{"compound": "Ti2Bi2N", "space_group": "P-3m1", "method": "r2SCAN", "magnetic moment [μB per atom]": 0.0}
{"compound": "ZrO(SO4)", "space_group": "C2/c", "method": "r2SCAN", "remark": "without LO-TO splitting", "maximum zone-center phonon frequency (no LO-TO splitting) [cm-1]": 1202}
{"compound": "RbWB3O8", "space_group": "P1", "method": "HSE06", "computed minimum direct band gap [eV]": 4.38}
{"compound": "K2CO3", "space_group": "P2_1/c", "method": "r2SCAN", "magnetic moment [μB per atom]": 0.0}
{"compound": "NbOCl2", "space_group": "Fddd", "system": "gap: HSE06, wavelength: 420, thickness: 500", "method": "an independent-particle absorption spectrum (r²SCAN+rVV10, shifted to HSE06's gap)", "computed absorption onset relative to the band gap [eV]": 0.15, "n(420 nm)": 2.63, "Δn at 420 nm": 0.993}
{"compound": "LiCaAl2", "space_group": "R-3m", "method": "r2SCAN", "volume [A^3/atom]": 21}
{"compound": "TeBr2Cl2", "space_group": "I-42m", "method": "r²SCAN+rVV10", "computed Kane energy at the minimum direct band gap [eV]": 1.29}
{"compound": "MnGeAs2", "space_group": "I-42d", "method": "HSE06", "computed band gap E_g [eV]": 1.6}
{"compound": "Gd3Rh2B2N3", "space_group": "I4/mmm", "method": "r2SCAN", "enthalpy of formation [eV atom⁻¹]": -1.3}
{"compound": "α-Al2O3", "space_group": "R-3c", "measured": "size of the birefringence 0.008 (corundum, ruby and sapphire varieties)", "method": "an independent-particle absorption spectrum (r²SCAN, shifted to HSE06's gap)", "polarization-dependent absorption edge shift [eV]": 0.04, "abs. coeff. (589 nm) [per μm]": 0.00, "Δn at 589 nm": 0.010, "computed absorption onset relative to the band gap [eV]": 0.03}
{"compound": "CaHgPb", "space_group": "P6_3mc", "method": "PBEsol", "ω_ln [meV]": 6.5, "twice the first moment of the Eliashberg function α²F(ω) [meV²]": 31}
{"compound": "La3PbO", "space_group": "Pm-3m", "method": "r2SCAN", "logarithmic average phonon frequency ω_log in r2SCAN [meV]": 10.6, "r2SCAN London penetration depth λ_L in the clean limit [nm]": 56, "r2SCAN superconducting coherence length in the clean limit [nm]": 92, "superconducting gap variation over the Fermi surface (r2SCAN) [%]": 27, "r2SCAN product λ⟨ω²⟩ of EPC constant and mean square phonon frequency [meV²]": 173, "depairing critical current density in the clean limit [MA/cm²]": 35}
{"compound": "β-BiI", "space_group": "C2/m", "method": "Boltzmann transport at a constant relaxation time (r²SCAN's bands fitted to HSE06's, with spin-orbit coupling)", "power factor S²σ at optimal hole doping at 600 K for a relaxation time of 10 fs [μW/(cm K²)]": 9.0, "maximum p-type power factor along the best axis at 600 K (τ = 10 fs) [μW/(cm K²)]": 27.6, "intrinsic (undoped) thermoelectric power at 600 K [μV/K]": -33, "electron m*_cond at n = 10²⁰ cm⁻³ and 600 K [mₑ]": 0.25, "Seebeck coefficient at 600 K and an electron concentration of 10²⁰ cm⁻³ in the constant relaxation time approximation [μV/K]": -63, "hole m*_cond at p = 10²⁰ cm⁻³ and 600 K [mₑ]": 0.38}
{"compound": "Na2HgSnS4", "space_group": "Pc", "method": "r²SCAN+rVV10", "enthalpy of formation [eV atom⁻¹]": -0.8}
{"compound": "cubic Cs3Sb", "method": "HSE06", "static dielectric constant ε_0": 21}
{"compound": "CuCrO2", "space_group": "P6_3/mmc", "method": "r²SCAN+U", "magnetic moment [μB per atom]": 0.0}
{"compound": "Cs2BaF4", "space_group": "I-42d", "method": "r2SCAN", "volume [A^3/atom]": 22}
{"compound": "AuCu3-type ThSn3", "space_group": "Pm-3m", "measured": "superconducting temperature 3.33 K (L1_2)", "method": "anisotropic Eliashberg theory in PBEsol", "anisotropic Eliashberg T_c [K]": 1.6}
{"compound": "KNaAl2H8", "space_group": "R-3m", "method": "r²SCAN+rVV10", "enthalpy of formation [eV atom⁻¹]": -0.2}
{"compound": "alpha-UO3", "space_group": "P-3m1", "measured": "UO3 (P-3m1): band gap 2.26 eV (film, UV-vis spectroscopy)", "method": "DD-r²SCANH with spin-orbit coupling", "computed band gap E_g [eV]": 2.5}
{"compound": "Sr2BiSbO6", "space_group": "P2_1/c", "method": "HSE06", "computed band gap E_g [eV]": 3.2}
{"compound": "Cs2Sn2O5", "space_group": "Cm", "method": "a learned potential, on a structure that the potential relaxed and DFT didn't", "volume of the MLFF-optimized structure without DFT optimization [A^3/atom]": 19.46, "MLFF formation energy E_form of the MLFF-optimised structure without DFT re-optimisation [eV atom⁻¹]": -1.796, "energy relative to competing phases from a machine-learning potential, on a geometry optimized with the potential but not with DFT [meV/atom]": 110}
{"compound": "L12 LuPt3", "method": "r2SCAN", "enthalpy of formation [eV atom⁻¹]": -1.1}
{"compound": "In2TaMoS4", "space_group": "P-6m2", "method": "r²SCAN, for the best-conducting or the mean polarisation", "energy of the first plasmon for the polarisation of highest conductivity or averaged over polarisations [eV]": 9.48}